First-principles data

Task: estimate the HSE06 result for a neutral vacant boron site in AsB4PSb2 [I-42m, #121] (32-atom cell).
Answer: theoretical occupied-unoccupied gap 0.000 eV

Task: estimate the r2SCAN result for C40 Si2Ta.
Answer: electronic density of states near the Fermi level (within about 0.4 eV) 0.277 states/eV per atom, GH 154.5 GPa, Hill-averaged Young's modulus 367.3 GPa, elastic modulus C11 379.8 GPa, elastic modulus C12 81.73 GPa and elastic modulus C13 91.37 GPa
When it is measured, the shear modulus is 151 GPa (295 K, resonant ultrasound spectroscopy), the Young's modulus is 357 GPa, the C11 is 375.3 GPa (resonant ultrasound spectroscopy), the C12 is 78.4 GPa (resonant ultrasound spectroscopy) and the C13 is 90.1 GPa (resonant ultrasound spectroscopy).

Q: What does vdW-DF2 give for a neutral La vacancy (6-fold site) in La5GaAl2 [I4/mcm] (32-atom cell)?
A: The electronic density of states near the Fermi level (within about 0.4 eV) is 1.102 states/eV per atom.

Task: estimate the AM05 result for silver-site platinum in AgAu2Sn [P4/mmm, #123] (1 in 8) (remark: doubtful: it includes the strain energy of another functional's geometry).
Answer: substitution energy E_sub -0.09 eV

Q: What does r2SCAN give for germanium-site copper in GeO3Zn [Pnma, #62] (1 in 8)?
A: The length of lattice vector a is 5.064 Å, the cell parameter along the b axis is 7.350 Å, the unit-cell parameter c is 4.992 Å, the ⟨dNN⟩ (dopant site, 6-fold coordination) is 1.953 Å and the relative change in volume per atom is 0.311 %.

Task: estimate the WC result for C2CaCoFe [I-4m2, #119].
Answer: electronic density of states near the Fermi level (within about 0.4 eV) 0.417 states/eV per atom

Task: estimate the PET-OMat-S (machine-learned potential) result for a neutral Sn interstitial in ZnSnSi2O7 [C2/c] (44-atom cell, from the pure elements).
Answer: defect formation enthalpy ΔHf 3.96 eV

Task: estimate the LDA result for Co6NiTi [Fm-3m, #225].
Answer: net magnetic moment μ 0.97 μ_B/atom

Q: What does HSE06 give for oxygen-site nitrogen (4-fold site) in O4Ti3 [I4/mmm, #139] (1 in 20) (remark: doubtful: the cells may differ in a second way, such as a distortion that only some of them made, so their differences needn't come from the stated change)?
A: The electronic density of states near the Fermi level (within about 0.4 eV) is 0.208 states/eV per atom.

Task: estimate the rVV10 result for tantalum-site antimony in MoS4Ta [R3m, #160] (1 in 4) (remark: doubtful).
Answer: electronic density of states near the Fermi level (within about 0.4 eV) 0.250 states/eV per atom

Q: What does HSE06 give for a neutral vacant sulfur site (site 8 of 8) in CdMg3S8Zn4 [Cm, #8] (32-atom cell, from the pure elements) (remark: doubtful: it includes the strain energy of another functional's geometry)?
A: The defect formation enthalpy ΔHf is 3.29 eV.

Task: estimate the HISS+SOC result for the (010) face of As2BIn3Sb2 [Cm, #8] (8.4 Å film).
Answer: theoretical Eg 1.39 eV

Q: What does HSE06 give for the (100) surface of Sc3GeN [P4/mbm] (9.1 Å film)?
A: The theoretical Eg is 0.00 eV.

Q: What does PBEsol+SOC give for AmCO5Rb [P63/mmc, #194]?
A: The highest spin magnetic moment among all atomic sites is 3.994 μB and the largest magnitude of the atomic orbital moment μL is 1.266 μB.

Task: estimate the optPBE-vdW result for manganese-site rhenium (site 1 of 2) in Mn3RhTi4 [Pmmm, #47] (1 in 12) (remark: doubtful: it includes the strain energy of another functional's geometry).
Answer: substitution energy E_sub 0.01 eV

Q: What does GAM give for the (0001) surface of PdNi2Sn4 [R-3m] (8.9 Å film)?
A: The work function is 3.79 eV.

Task: estimate the mBEEF result for the (11-20) surface of ZnTe [P6422] (11.4 Å film).
Answer: ionisation energy 5.22 eV
In experiments on ZnTe (F-43m), the ionisation energy is 5.79 eV.

Q: What does r2SCAN give for a neutral vacant sulfur site (site 3 of 5) in Pb10S9Se [C2/m, #12] (40-atom cell, from the pure elements)?
A: The defect formation enthalpy ΔHf is 2.54 eV.

Q: What does PBEsol give for a neutral germanium interstitial in GeNb2Sb2Si [P-4m2, #115] (24-atom cell, from the pure elements)?
A: The defect formation enthalpy ΔHf is 4.94 eV.

Task: estimate the PET-OMat-S (machine-learned potential) result for RuSi2Ti2 [P4/mbm, #127].
Answer: ΔEf -0.80 eV per atom

Task: estimate the r2SCAN result for P substituting for C (site 2 of 2) in Si8C7Ge [F-43m] (1 in 28).
Answer: length of lattice vector a 9.076 Å, ⟨dNN⟩ (dopant site, 4-fold coordination) 2.219 Å and relative change in volume per atom 1.605 %

Task: estimate the PBEsol+SOC result for the (100) face of MnNi3 [I4/mmm, #139] (3.5 Å film) (remark: not the ground state).
Answer: surface energy γ 2.44 J/m²

Q: What does HSE03 give for Ag3AuIn8 [P422, #89]?
A: The V/N is 22.7 Å³/atom.

Q: What does MACE-MPA-0 (machine-learned potential) give for copper-site zinc in Cu4RbSe3 [P4/mmm, #123] (1 in 16)?
A: The substitution energy E_sub is -0.75 eV.

Q: What does HSE06 give for silver-site zinc in AgGa2LiS4 [I-4, #82] (1 in 4) (remark: doubtful: it includes the strain energy of another functional's geometry)?
A: The substitution energy E_sub is 1.01 eV.

Task: estimate the r2SCAN result for aluminum-site tin (site 1 of 3) in Al5As4GaSb2 [P2, #3] (1 in 10).
Answer: substitution energy E_sub 1.62 eV

Q: What does OFR2 give for AlLa2Si [Pmc21, #26] (remark: doubtful: it includes the strain energy of another functional's geometry)?
A: The ΔEf is -0.63 eV per atom.

Task: estimate the LDA result for Y3Sc2AlN6 [Cm] (remark: doubtful: it includes the strain energy of another functional's geometry).
Answer: ΔEf -1.94 eV per atom

Task: estimate the PBEsol result for a neutral Cu-on-Si antisite (site 1 of 4) in La2NiCuSi4 [Amm2] (32-atom cell).
Answer: electronic density of states near the Fermi level (within about 0.4 eV) 0.384 states/eV per atom

Task: estimate the MACE-MPA-0 (machine-learned potential) result for Sc5ZrN6 [C2/m].
Answer: minimum optical phonon frequency ω_min at the Γ point (imaginary modes negative) 179.6 cm⁻¹

Task: estimate the HSE06 result for silicon-site arsenic in thortveitite-type In2O7Si2 (1 in 8).
Answer: theoretical largest Eg near the Fermi energy 4.133 eV and theoretical occupied-unoccupied gap 0.000 eV

Q: What does HSE06 give for the (11-20) face of CNTaTi [R3m, #160] (7.7 Å film)?
A: The theoretical Eg is 0.00 eV.